We ran r2SCAN+D4 on AuPS2 [Cm] (+0.8% uniaxial strain parallel to [001]) and found that its energy relative to the unstrained cell is 0.192 meV/atom and its uniaxial stress, positive in tension is 0.416 GPa. We ran TASK on CdNiC2O6 [R-3] (-2% biaxial strain parallel to (0001)) and found that its magnetic moment is 0.2 μB per atom. When Ta3Tl [P4/mmm] (P = 3 GPa) is calculated with r²SCAN, the volume is 19 Å³ per atom. When La4Mg3Ga [R-3m] (+3% uniaxial strain along [1-100]) is calculated with GGA-PBEsol, the lowest optical phonon at the zone centre (negative if imaginary) is 61.23 cm⁻¹. We ran HSE on WC-type ZrS [P-6m2] and found that its calculated band gap is 0.0 eV. As measured, ZrS (NaCl type, Fm-3m) has a band gap of 0 eV (a metal, no gap). When BaPbWO6 [P312] (P = 4 GPa) is calculated with GGA-PBEsol, the lowest optical phonon at the zone centre (negative if imaginary) is 17.25 cm⁻¹, the mean electronic relative permittivity is 5.162 and the long-wavelength refractive index (mean over directions) is 2.272. We ran rVV10 on BTe [Fmm2] (remark: without LO-TO splitting) and found that its highest zone-center phonon is 925 cm⁻¹. We ran CAM-B3LYP on Ag2CO3 [P21/m] (remark: doubtful: it relaxed to a cell whose proportions differ from the given one's by over 8%) and found that its calculated smallest direct gap is 6.154 eV. We ran GGA-PBEsol on Mg5SSeTe3 [R3m] (-1.6% uniaxial strain parallel to [0001]) and found that its static dielectric constant is 8. When CdZnPb2As4 [I-4] is calculated with PET-OMat-S (machine-learned potential), the shear modulus (Hill average) is 19.90 GPa, the Young's modulus (Hill average) is 51.92 GPa, the elastic constant C11 is 58.95 GPa, the elastic constant C12 is 35.78 GPa, the elastic constant C13 is 36.30 GPa and the elastic constant C33 is 64.12 GPa. When LaIr2B2N [I4/mmm] is calculated with PET-OMAD-S (machine-learned potential), the lowest optical phonon at the zone centre (negative if imaginary) is 42.35 cm⁻¹. When Hf3V2In [Cmmm] is calculated with HSE (remark: without LO-TO splitting), the highest zone-center phonon is 224 cm⁻¹. When YBO3 [Pnma] is calculated with r²SCAN, the density is 4.284 g/cm³, the mean distance to the nearest neighbour is 1.604 Å, the lattice constant a is 5.976 Å, the lattice constant c is 4.449 Å and the mean distance from the B site to its 6 nearest neighbours is 2.060 Å. We ran evGW0@r2SCAN on Ba2BeN2 [I4/mmm] (-0.75% uniaxial strain parallel to [100]) and found that its calculated band gap is 1.6 eV. When LiLa2CuO2S2 [P-4m2] is calculated with r2SCAN+D4, the static dielectric constant is 18. When LaGa6AlN8 [P-42m] is calculated with GGA-PBEsol, the long-wavelength refractive index (mean over directions) is 2.580. We ran r²SCAN on Zr2TiC3 [I4/mmm] and found that its lattice constant a is 3.262 Å, its lattice constant c is 13.75 Å, its density is 6.045 g/cm³ and its mean distance to the nearest neighbour is 2.230 Å. When Y4Te3Se4 [C2/m] is calculated with r2SCAN+D3(BJ)-ATM (remark: doubtful), the hole mass (harmonic mean over directions) is 0.611 m_e. We ran GGA-PBEsol on In4BP5 [I-4m2] and found that its lowest optical phonon at the zone centre (negative if imaginary) is 47.75 cm⁻¹, its mean lattice thermal conductivity at 300 K is 4.566 W/(m K), its lattice thermal conductivity across the c axis at 300 K is 4.983 W/(m K) and its mean lattice thermal conductivity at 300 K with a single isotope of each element is 4.573 W/(m K). We ran LDA on KNa2AsS4 [I-42m] and found that its formation energy is -0.9 eV per atom. When CuSiO3 [R-3] is calculated with r²SCAN (remark: without LO-TO splitting), the highest zone-center phonon is 763 cm⁻¹. When SrCd2N2 [P-3m1] (in the SrCa2N2 lattice) is calculated with TPSSh (remark: doubtful: the k-mesh, or the interpolation on it, may be too coarse), the calculated smallest direct gap is 0.230 eV. We ran r²SCAN on Ni2In-type CaH2 [P63/mmc] (starting from the P63/mmc structure) and found that its volume is 11 Å³ per atom. As measured, CaH2 (Pnma) has a volume of 11.98 Å³/atom (diffraction). We ran BLYP on ScZrRhCu [F-43m] (+0.75% biaxial strain parallel to (001)) and found that its density of states within about 0.2 eV of the Fermi level is 0.779 states/eV per atom and its mean Fermi velocity is 3.733 10⁵ m/s. We ran LDA on CaCuZn [Imma] and found that its formation energy is -0.2 eV per atom. When PNO [Cc] (ε_biax = +3% in the (001) plane, all other strains zero) is calculated with vdW-DF3-opt2, the calculated smallest direct gap is 5.428 eV. We ran SevenNet-0 (machine-learned potential) on ordered InP0.4As0.6 [C2] and found that its lowest optical phonon at the zone centre (negative if imaginary) is 61.55 cm⁻¹. When AlB2-type HfB2 [P6/mmm] (+3% [11-20] uniaxial strain, lateral dimensions fixed) is calculated with GGA-PBEsol, the density of states within about 0.2 eV of the Fermi level is 0.100 states/eV per atom, the energy relative to the unstrained cell is 16.00 meV/atom and the uniaxial stress, positive in tension is 17.12 GPa. We ran MS0 on ScC2 [P6/mmm] and found that its volume is 8 Å³ per atom. We ran r²SCAN on Cr2In [I4/mmm] and found that its lowest optical phonon at the zone centre (negative if imaginary) is 165.4 cm⁻¹. When Co2NiCu3Zn3Al3 [Cmm2] is calculated with GGA-PBEsol, the calculated band gap is 0.0 eV. We ran PET-MAD-S 1.6 (machine-learned potential) on Zr2In2N [R-3m] and found that its formation energy is -1.0 eV per atom.